Computed values

formula	space group	case	measured	method	remark	result
AgAuBa4O6	Cmcm	-	volume = 18.22 Å³/atom (diffraction)	DFT (r2SCAN)	-	atomic volume 18.4 Å³ per atom
Ti2Ta2C3	R-3m	-	-	DFT (r2SCAN)	-	magnetization M 0.00 μB per atom
GaMnSi	I4mm	-	-	DFT (r2SCAN)	-	atomic volume 12.1 Å³ per atom
ErHOSe	P21/m	-	-	G₀W₀@r2SCAN, before the exciton	4f levels left out	calculated QP gap Eg (G₀W₀, no e–h interaction) 3.88 eV
YPd2Al3	P6/mmm	-	-	DFT (r2SCAN)	-	compression modulus 124 GPa
HfZn2Al	P4/mmm	-	-	DFT (PBEsol)	-	compression modulus 116 GPa
Ca5Ge3O11	P-1	-	-	r2SCAN for the defects, against the other code's G0W0 band edges	-	p-type limit of EF − EV(G0W0) 2.07 eV; n-type doping limit below the G0W0 CBM 1.51 eV
B2Fe5	Cmmm	-	-	DFT (r2SCAN)	another defect is cheaper	energy cost of the most favourable interchange of two atoms of different species 3.70 eV
CdAlAsSe	R3m	-	-	DD-r2SCANH with spin-orbit coupling	-	calculated VBM–CBM gap 2.16 eV
Cu3Pd4Sb	Pmma	-	-	r2SCAN+rVV10	-	atomic volume 14.2 Å³ per atom
IrNi31	I4/mmm	-	-	DFT (r2SCAN)	-	mass density 9.79 g cm⁻³; decomposition energy (negative if stable) 2 meV per atom; cohesive energy 4.73 eV atom⁻¹; total density of states (TDOS) at EF 1.13 per eV per atom
rhombohedral perovskite CsGeI3	-	-	volume = 42.79 Å³/atom (293 K, diffraction)	r2SCAN+rVV10	-	atomic volume 42.0 Å³ per atom
BiSbSe2Te	R3m	-	BiSbSe2Te (alloy, R-3m): band gap = 0.26 eV (5 K, onset of infrared transmittance)	hybrid DFT (HSE06)	-	calculated VBM–CBM gap 0.73 eV
LiNiO2	C2/m	-	-	DFT (r2SCAN)	the magnetic order is undecided	maximum local magnetic moment 0.84 μB; magnetization 0.35 T; abs(P(EF)) 100 %; FM stabilisation energy against the most favourable competing order 1 meV per magnetic atom
Mg5Ag4	I4/mmm	-	-	DFT (r2SCAN)	-	rigidity modulus 31 GPa; E 81 GPa
Na4O4Ti	P-1	(011) surface	-	RPBE	relaxed again to a volume 10% larger than its try's	H adsorption energy (RPBE) 0.73 eV; H2O adsorption energy (RPBE) -0.92 eV; H adsorption energy minus H2O adsorption energy (RPBE) 1.65 eV
Au2Na3Pb	Fmm2	-	-	DFT (r2SCAN)	-	atomic volume 24.2 Å³ per atom
diamond cubic Si	Fd-3m	-	band gap = 1.12 eV (adamantine, 300 K)	r2SCAN+rVV10	-	calculated VBM–CBM gap 0.73 eV
Y8Ni8CuBi7	F-43m	-	-	DFT (r2SCAN)	-	compression modulus 87 GPa
Ni2RuTa	P4/mmm	(001) surface	-	DFT (r2SCAN)	-	surface energy 2.84 J/m2
SnTe3Tl4	I4/mcm	-	-	hybrid DFT (HSE06)	-	calculated VBM–CBM gap 0.22 eV
Nd2O4Pt	Cmce	-	-	hybrid DFT (HSE06)	4f levels left out	calculated smallest direct gap 2.12 eV; calculated band gap with SOC 1.96 eV
Ga3IrTi2	P63/mmc	(11-20) surface	-	DFT (r2SCAN)	-	surface energy 1.74 J/m2
CuAu-type As2GaIn	-	-	Ga0.5In0.5As (alloy, F-43m): band gap = 0.81 eV	hybrid DFT (HSE06)	-	calculated smallest direct gap 0.62 eV; mass density 5.42 g cm⁻³; decomposition energy (negative if stable) 22 meV per atom